First-principles data

CdB2C2 [Pnnm, No. 58] was studied in HSE06 (remark: doubtful: it includes the strain energy of another functional's geometry), where its formation energy equals 0.26 eV atom⁻¹.

zinc blende ZnSe (under an applied pressure of 2 GPa) was studied in N12-SX (remark: without LO-TO splitting), where its ω_max(Γ) equals 220 1/cm. In the lab, ZnSe (zinc blende, F-43m) at ambient pressure shows a highest zone-centre phonon of 205 cm⁻¹ (powder, 300 K, Raman scattering).

ZnBe3O4 [I-42m, No. 121] was studied in SOGGA, where its atomic volume equals 7.9 Å3/atom.

Pb2Ru [I4/mcm, No. 140] (under an applied pressure of 6 GPa) was studied in rev-vdW-DF2, where its N(E) within ~0.2 eV of EF equals 0.858 states/eV per atom.